Simulation summary

DFT (PBE) run on CaMgGe in F-43m, -3% biaxial strain in the (111) plane finished: cell volume per atom = 25.2 A^3/atom
DFT (PBEsol) run on NbMoPt2 in Pm, -1% biaxial strain parallel to (001) finished: cell volume per atom = 15.3 A^3/atom
DFT (PBE) run on In3SbPAs in P3m1 finished: cell volume per atom = 30.7 A^3/atom
DFT (PBEsol) run on MgZnO2 in P3m1 finished: cell volume per atom = 9.5 A^3/atom
DFT-LDA run on RbInTe2 in I4/mcm finished: cell volume per atom = 33.6 A^3/atom
DFT (PBE) run on AuIn5S8 in F-43m finished: cell volume per atom = 24.0 A^3/atom
DFT (PBE) run on SnWO5 in Pmn2_1, -1.5% [100] uniaxial strain finished: cell volume per atom = 14.4 A^3/atom
r2SCAN+rVV10 run on Ni2Al in P-3m1, +3% [11-20] uniaxial strain finished: cell volume per atom = 11.2 A^3/atom
DFT (PBEsol) run on AlCu in P4/nmm finished: cell volume per atom = 13.3 A^3/atom [measured: AlCu (C2/m): volume 14.03 Å³/atom (diffraction)]
DFT (PBEsol) run on BAlN2 in P-4m2, -1% biaxial strain in the (001) plane finished: cell volume per atom = 8.0 A^3/atom
BKS (force field) run on α-quartz SiO2 in P3121, +2% biaxial strain in the (11-20) plane finished: cell volume per atom = 13.2 A^3/atom [measured: unstrained SiO2 (P3121): volume 12.56 Å³/atom (diffraction)]
DFT-LDA run on V2CO in R-3m finished: cell volume per atom = 8.8 A^3/atom
PET-OMat-S (machine-learned potential) run on Pt5PdGe2Si in Amm2, -1.5% [010] uniaxial strain finished: cell volume per atom = 15.4 A^3/atom
DFT (PBEsol) run on Ba2TiSnO6 in Fm-3m, under 8 GPa finished: cell volume per atom = 12.7 A^3/atom
DFT (r2SCAN) run on TaSiCSn in Pmm2, at 10 GPa finished: cell volume per atom = 15.8 A^3/atom
Stillinger-Weber (force field) run on ordered Cd0.25Zn0.75S0.25Se0.75 in R3m finished: cell volume per atom = 23.2 A^3/atom